DFT results

| Compound | Theory | Remark | Formation energy from the elements [eV atom⁻¹] | observed |
|---|---|---|---|---|
| α-Si3N4 | LDA | doubtful: it includes the strain energy of another functional's geometry | -1.5 | formation enthalpy -1.227 eV/atom (powder, 298.15 K, fluorine combustion calorimetry) |